compound & symmetry & case & method & remark & result & lab value \\
\hline
antifluorite dirubidium selenide & - & under an applied pressure of 4 GPa & r²SCAN & - & lattice constant a 7.595 Å; density 3.789 g/cm³; mean distance to the nearest neighbour 3.289 Å; shortest distance from Se to its first shell of neighbours 3.289 Å; longest distance from Se to its first shell of neighbours 3.289 Å; change in volume -16.11 % & Rb2Se (cubic, Fm-3m) at ambient pressure: a = 8.01 Å, density = 3.22 g/cm³ (298 K) \\
monoclinic Pd3Zn3SnGe & No. 6 & (001)-plane biaxial strain: +2.4% & GGA-PBEsol & - & lattice constant a 4.835 Å; lattice constant b 4.577 Å; lattice constant c 5.608 Å; density 9.461 g/cm³; mean distance to the nearest neighbour 2.668 Å; shortest distance from Ge to its first shell of neighbours 2.692 Å & - \\
MnTi2O4 & Fd-3m & - & GGA-PBEsol & - & lattice constant a 8.465 Å; density 4.701 g/cm³; mean distance to the nearest neighbour 1.993 Å; shortest distance from Mn to its first shell of neighbours 1.975 Å; longest distance from Mn to its first shell of neighbours 1.975 Å & a = 8.6 Å (spinel, powder), density = 4.37 g/cm³ (spinel, pycnometry) \\
monoclinic Na3LiMnO3 & No. 9 & - & PBE+U & - & lattice constant a 10.91 Å; lattice constant b 5.765 Å; lattice constant c 8.328 Å; β of the conventional cell 111.8 ° & - \\
B1 aluminium nitride & - & uniaxially strained by +1% along [111] & GGA-PBEsol & - & lattice constant a 4.066 Å; density 4.049 g/cm³; mean distance to the nearest neighbour 2.033 Å; shortest distance from N to its first shell of neighbours 2.033 Å; longest distance from N to its first shell of neighbours 2.033 Å; mean transverse strain -0.075 % & unstrained AlN (rock salt (B1), Fm-3m): a = 4.043 Å; unstrained AlN (wurtzite, P63mc): density = 3.3 g/cm³ (298 K) \\
orthorhombic Ru5Rh & No. 25 & - & GGA-PBE & - & lattice constant a 2.722 Å; lattice constant b 12.89 Å; lattice constant c 4.719 Å; density 12.20 g/cm³; mean distance to the nearest neighbour 2.651 Å; shortest distance from Ru to its first shell of neighbours 2.639 Å & - \\
CdSeMoO6 & - & two-dimensional (2D) nanosheet & r²SCAN & - & lattice constant a 5.183 Å; mean distance to the nearest neighbour 1.806 Å; height between the outermost atoms 7.848 Å; shortest distance from Cd to its first shell of neighbours 2.215 Å; longest distance from Cd to its first shell of neighbours 2.215 Å & - \\
tetragonal RuFe2Pt & No. 123 & (001)-plane biaxial strain: +1% & GGA-PBEsol & - & lattice constant a 3.867 Å; lattice constant c 3.463 Å; density 13.08 g/cm³; mean distance to the nearest neighbour 2.595 Å; shortest distance from Fe to its first shell of neighbours 2.595 Å; longest distance from Fe to its first shell of neighbours 2.734 Å & - \\
rhombohedral ScIn3O6 & No. 146 & (0001)-plane biaxial strain: -1.5% & GGA-PBEsol & - & lattice constant a 5.382 Å; lattice constant c 14.74 Å; density 6.540 g/cm³; mean distance to the nearest neighbour 2.090 Å; shortest distance from In to its first shell of neighbours 2.113 Å; longest distance from In to its first shell of neighbours 2.262 Å & - \\
tetragonal Ge3Sn & No. 115 & - & r²SCAN & - & lattice constant a 4.171 Å; lattice constant c 5.928 Å; density 5.420 g/cm³; mean distance to the nearest neighbour 2.530 Å & - \\
hexagonal TaNbN2 & No. 187 & (0001)-plane biaxial strain: -2% & GGA-PBE & - & lattice constant a 2.913 Å; lattice constant c 5.651 Å; density 12.07 g/cm³; mean distance to the nearest neighbour 2.196 Å; shortest distance from Ta to its first shell of neighbours 2.196 Å; longest distance from Ta to its first shell of neighbours 2.196 Å & - \\
rock-salt hafnium(III) nitride & - & under an applied pressure of 4.5 GPa & GGA-PBE & - & lattice constant a 4.519 Å; density 13.86 g/cm³; mean distance to the nearest neighbour 2.259 Å; shortest distance from N to its first shell of neighbours 2.259 Å; longest distance from N to its first shell of neighbours 2.259 Å; change in volume -1.617 % & HfN (Fm-3m) at ambient pressure: a = 4.52 Å (experimental value quoted from Structure Reports), density = 13.8 g/cm³ \\
NaVO2 & R-3m & +1.5% biaxial strain in the (001) plane & GGA-PBEsol & not the ground state & lattice constant a 2.997 Å; lattice constant c 16.02 Å; density 4.227 g/cm³; mean distance to the nearest neighbour 2.116 Å; shortest distance from Na to its first shell of neighbours 2.352 Å; longest distance from Na to its first shell of neighbours 2.355 Å & unstrained NaVO2 (α-NaFeO2 type, R-3m): a = 3.01, c = 16.07 Å (approximate, recalculated lattice parameters) \\
BaSr2Ti3O9 & P-3m1 & +2.25% biaxial strain in the (0001) plane & GGA-PBEsol & - & lattice constant a 5.673 Å; lattice constant c 6.701 Å; density 5.336 g/cm³; mean distance to the nearest neighbour 2.136 Å; shortest distance from O to its first shell of neighbours 1.978 Å; longest distance from O to its first shell of neighbours 1.988 Å & - \\
monoclinic W4SeS7 & No. 8 & (100)-plane biaxial strain: -2% & r2SCAN+D3(BJ) & - & lattice constant a 25.77 Å; lattice constant b 3.120 Å; lattice constant c 5.401 Å; density 8.122 g/cm³; mean distance to the nearest neighbour 2.401 Å; shortest distance from Se to its first shell of neighbours 2.511 Å & - \\
cubic Sc4MgZnS8 & No. 216 & - & GGA-PBEsol & - & lattice constant a 10.49 Å; density 3.024 g/cm³; mean distance to the nearest neighbour 2.430 Å & - \\
monoclinic InGaAs2 & No. 8 & Cm ordering, 61% unlike pairs & r²SCAN & - & lattice constant a 21.59 Å; lattice constant b 4.159 Å; lattice constant c 7.234 Å; density 5.433 g/cm³; mean distance to the nearest neighbour 2.505 Å; β of the conventional cell 109.3 ° & - \\
NbSe2 & - & sheet & r²SCAN & - & lattice constant a 3.480 Å; mean distance to the nearest neighbour 2.606 Å; height between the outermost atoms 3.319 Å & - \\
In6AlAs4Sb3 & Imm2 & +1% biaxial strain in the (001) plane & DFT-LDA & - & lattice constant a 4.413 Å; lattice constant b 4.428 Å; lattice constant c 42.36 Å; density 5.540 g/cm³; mean distance to the nearest neighbour 2.653 Å; shortest distance from In to its first shell of neighbours 2.639 Å & - \\
WIrO4 & Pmmm & -0.5% uniaxial strain along [100] & GGA-PBE & - & lattice constant a 3.011 Å; lattice constant b 6.701 Å; lattice constant c 6.737 Å; density 10.75 g/cm³; mean distance to the nearest neighbour 1.986 Å; shortest distance from W to its first shell of neighbours 1.949 Å & - \\
cubic nickel orthotitanate & No. 227 & under an applied pressure of 10 GPa & GGA-PBEsol & - & lattice constant a 8.141 Å; density 5.645 g/cm³; mean distance to the nearest neighbour 1.875 Å; mean distance from the Ni site to its 6 nearest neighbours 2.000 Å & - \\
orthorhombic Fe6Co5Ni & No. 65 & - & r²SCAN & - & lattice constant a 4.018 Å; lattice constant b 12.05 Å; lattice constant c 5.667 Å; density 8.335 g/cm³; mean distance to the nearest neighbour 2.449 Å; shortest distance from Co to its first shell of neighbours 2.446 Å & - \\
monoclinic Pt4GeSi & No. 12 & - & GGA-PBEsol & - & lattice constant a 7.262 Å; lattice constant b 3.936 Å; lattice constant c 7.262 Å; density 15.44 g/cm³; mean distance to the nearest neighbour 2.453 Å; β of the conventional cell 114.0 ° & - \\
trigonal Zr3CN2 & No. 164 & (0001)-plane biaxial strain: -1% & GGA-PBEsol & - & lattice constant a 3.222 Å; lattice constant c 8.001 Å; density 7.242 g/cm³; mean distance to the nearest neighbour 2.275 Å; shortest distance from Zr to its first shell of neighbours 2.266 Å; longest distance from Zr to its first shell of neighbours 2.317 Å & - \\
SnSb & P6/mmm & at 1.5 GPa & r²SCAN & - & lattice constant a 3.222 Å; lattice constant c 6.099 Å; density 7.282 g/cm³; mean distance to the nearest neighbour 3.050 Å; shortest distance from Sb to its first shell of neighbours 3.050 Å; longest distance from Sb to its first shell of neighbours 3.222 Å & SnSb (phase not stated) at ambient pressure: density = 6.94 g/cm³ \\
rock-salt scandium(III) nitride & No. 225 & - & GGA-PBEsol & - & lattice constant a 4.473 Å; density 4.377 g/cm³; mean distance to the nearest neighbour 2.236 Å; shortest distance from Sc to its first shell of neighbours 2.236 Å; longest distance from Sc to its first shell of neighbours 2.236 Å & a = 4.505 Å (NaCl type), density = 4.21 g/cm³ (B1) \\
TaNb3N4 & C2 & C2 order with 50% unlike pairs & GGA-PBEsol & - & lattice constant a 6.428 Å; lattice constant b 5.079 Å; lattice constant c 5.863 Å; density 10.05 g/cm³; mean distance to the nearest neighbour 2.210 Å & - \\
orthorhombic La2Co3 & No. 64 & uniaxially strained by +0.8% along [001] & GGA-PBEsol & - & lattice constant a 4.696 Å; lattice constant b 10.08 Å; lattice constant c 7.645 Å; density 8.341 g/cm³; mean distance to the nearest neighbour 2.574 Å; shortest distance from Co to its first shell of neighbours 2.348 Å & La2Co3 (Cmce): a = 4.853, b = 10.35, c = 7.801 Å (on the paper's own axes) \\
Cd2SbBr & P3m1 & - & PBE+D3(BJ) & - & lattice constant a 4.826 Å; lattice constant c 17.93 Å; density 5.872 g/cm³; mean distance to the nearest neighbour 2.840 Å; shortest distance from Br to its first shell of neighbours 2.798 Å; longest distance from Br to its first shell of neighbours 3.063 Å & - \\
rhombohedral BiMnAl2O6 & No. 146 & - & PBE+U & - & lattice constant a 5.236 Å; lattice constant c 13.49 Å & - \\
monoclinic copper germanium selenide & No. 9 & - & GGA-PBEsol & - & lattice constant a 6.758 Å; lattice constant b 11.76 Å; lattice constant c 6.807 Å; density 5.678 g/cm³; mean distance to the nearest neighbour 2.377 Å; β of the conventional cell 109.3 ° & a = 6.77, b = 11.862, c = 6.771 Å (single crystal, 293 K, single-crystal X-ray diffraction, on the paper's own axes); Cu2GeSe3 (monoclinic): density = 5.622 g/cm³ (calculated from lattice parameters, X-ray) \\
orthorhombic hafnium(IV) silicate & No. 65 & (001)-plane biaxial strain: -1.2% & GGA-PBE & - & lattice constant a 6.301 Å; lattice constant b 6.500 Å; lattice constant c 3.004 Å; density 7.303 g/cm³; mean distance to the nearest neighbour 1.853 Å; shortest distance from Hf to its first shell of neighbours 2.050 Å & unstrained HfSiO4 (hafnon, zircon type, I41/amd): density = 7 g/cm³ \\